Formula	Symmetry	System	measured	Method	Calculated energy band gap [eV]
BeS	P42/mnm	-	BeS (F-43m): band gap = 5.5 eV	DD-r2SCANH	4.91
alpha-zinc diphosphide	-	uniaxial [001] strain of -2.25%, laterally clamped	unstrained ZnP2 (P41212): band gap = 2.14 eV (300 K, indirect absorption edge)	DFT-HSE06	2.10